In the lab, TiO2 (I41/amd) shows a smallest direct gap of 3.5 eV (anatase). We ran DFT-HSE06 on anatase TiO2 and found that its calculated Eg^dir is 3.848 eV. When trigonal TiS2 in #164 (ε_biax = +1.5% in the (0001) plane) is calculated with PBE+D3(BJ), the mean carrier speed at the Fermi energy is 2.997 10⁵ m/s, the energy difference ΔE with respect to the unstrained lattice is 3.724 meV per atom and the mean biaxial stress (tension positive) is 2.447 GPa. We ran vdW-DF-C09 on rhombohedral MnSbS3 in #148 ((0001) plane strained biaxially by -2.4%, remaining dimensions unchanged) and found that its calculated Eg^dir is 0.528 eV. When trigonal Al3PAsSb in #156 is calculated with GW (G₀W₀@PBE), the calculated Eg^dir is 1.276 eV. When ZrNiGe2Si2 in C2 is calculated with DFT-PBEsol, the average DOS within approximately ±0.2 eV of the Fermi level is 0.555 states/eV per atom. We ran DFT-PBE on ScGaAlN3 in Imm2 and found that its transverse sound velocity vt of the polycrystalline aggregate is 4.886 km/s and its elastic Debye temperature θD is 750.4 K. In experiments on In0.5Ga1.5O3 (alloy, monoclinic beta-Ga2O3 type (dominant), C2/m), the band gap is 4.55 eV (film). When monoclinic ordered In0.5Ga1.5O3 in #8 (ε_biax = +1.5% in the (001) plane) is calculated with DFT-PBE, the calculated Eg^dir is 1.454 eV. When orthorhombic Fe6Co5Pt in #47 is calculated with SevenNet-l3i5 (machine-learned potential) (remark: doubtful: it relaxed to a cell whose proportions differ from the given one's by over 8%), the formation energy from the elements is -0.10 eV atom⁻¹. We ran DFT-PBEsol on ferroelectric LiTaO3 in R3c and found that its ΔE relative to Cmcm is -190.6 meV per atom. When rhombohedral ordered MgSn0.5Si0.5O3 in #146 is calculated with DFT-r2SCAN, the electron band mass is 0.40 m_e. When orthorhombic Pt3ZnO6 in #65 is calculated with HSE06@PBE, the calculated band gap is 1.34 eV. When NbVN2 in Imm2 is calculated with DFT-PBEsol, the cell volume per atom is 9.6 Å³ per atom. We ran PET-MAD-S 1.6 (machine-learned potential) on orthorhombic ordered InTe0.5S0.5 in #46 (ε_biax = -2.4% in the (001) plane) and found that its cell volume per atom is 29.2 Å³ per atom. We ran DFT-PBEsol on rock-salt LaP in Fm-3m (-1.2% biaxial strain in the (001) plane) and found that its lowest optical-branch frequency at the BZ center (negative for an imaginary mode) is 153.2 cm⁻¹. We ran DFT-r2SCAN on LiZnC12 in P6/mmm (remark: doubtful: it relaxed to a cell whose proportions differ from the given one's by over 8%) and found that its cell volume per atom is 12.0 Å³ per atom. We ran MACE-MPA-0 (machine-learned potential) on tetragonal Pb2BiTaO6 in #123 (remark: without LO-TO splitting) and found that its maximum zone-center phonon frequency (no LO-TO splitting) is 759 cm⁻¹. Experiment gives ZnO (P63mc) at ambient pressure a volume of 11.90 Å³/atom (298 K, diffraction). We ran DFT-PBEsol on ZnO in P42/mnm (at 6 GPa) and found that its cell volume per atom is 11.9 Å³ per atom. Measurements on unstrained Bi2Te2S (R-3m) find a band gap of 0.22 eV (polycrystal, from the Seebeck coefficient against temperature). When rhombohedral Bi2Te2S in #166 (ε_biax = -0.8% in the (0001) plane) is calculated with DFT-HSE06, the calculated band gap is 0.52 eV. We ran WC on trigonal Na2PO8Cl in #143 (remark: doubtful: it relaxed to a cell whose proportions differ from the given one's by over 8%) and found that its formation energy from the elements is -0.92 eV atom⁻¹. When orthorhombic TiNbGa2 in #47 (ε_biax = -2.25% in the (001) plane) is calculated with DFT (LDA), the lowest optical-branch frequency at the BZ center (negative for an imaginary mode) is 108.5 cm⁻¹. We ran r2SCAN+D3(BJ) on tetragonal ordered Ge2.5Si0.5N4 in #82 (ε_biax = +2.4% in the (001) plane) (remark: doubtful) and found that its hole eff. mass (directional harmonic avg.) is 1.504 m_e. We ran MACE-MPA-0 (machine-learned potential) on rhombohedral BiRuO3 in #161 (remark: without LO-TO splitting) and found that its maximum zone-center phonon frequency (no LO-TO splitting) is 466 cm⁻¹. When tetragonal Hf2RuSiO8 in #115 (under 1.5 GPa pressure) is calculated with DFT-PBE, the cell volume per atom is 10.1 Å³ per atom. When YIn4N5 in I4/mmm is calculated with PET-OMat-S (machine-learned potential), the cell volume per atom is 13.5 Å³ per atom.